According to PBE, ordered Hf0.75Zr0.25N(100) [Imm2, no. 44] (t_film = 4.7 Å) has an E_vac − E_F of 3.21 eV. According to LDA, the (100) surface of ScVGe2 [Pmn21] (3.7 Å film) has an E_vac − E_F of 4.17 eV. At the PBE+D3(BJ) level, a nanosheet of 2H-TaS2 [P6_3/mmc, no. 194] (layer count 1) shows an E_vac − E_F of 5.88 eV. Measurements on TaS2 (P63/mmc) find a work function of 5.6 eV. According to r²SCAN, the (100) surface of Hf3Si2 [P4/mbm] (10.5 Å film) has an E_vac − E_F of 3.84 eV. At the PBEsol level, the (100) surface of WMoSi4 [C2/m] (15.6 Å film) shows an E_vac − E_F of 4.52 eV. At the r²SCAN level, Pt2AgCu3(010) [Amm2, no. 38] (t_film = 7.4 Å) shows an E_vac − E_F of 4.78 eV. At the vdW-DF2 level, B2 CoTi(110) [Pm-3m, no. 221] (t_film = 8.4 Å) shows an E_vac − E_F of 3.73 eV. According to revPBE, the (101) surface of Co2B [I4/mcm] (8.1 Å film) has an E_vac − E_F of 4.53 eV. According to PBE, a (100) film of AgAl3 (about 10 Å thick ({111} on the underlying cubic axes), with In for the outermost Al) has an E_vac − E_F of 3.87 eV. According to PBE, the (110) surface of LiRuGa2 [Fm-3m] (10.7 Å film) has an E_vac − E_F of 4.18 eV. At the PBEsol level, KNdTe2(11-20) [R-3m, no. 166] (t_film = 4.6 Å) shows an E_vac − E_F of 4.59 eV. According to r²SCAN, tetragonal rutile VO2(100) (t_film = 6.8 Å) has an E_vac − E_F of 5.51 eV. Experiment gives VO2 (P21/c) a work function of 4.81 eV.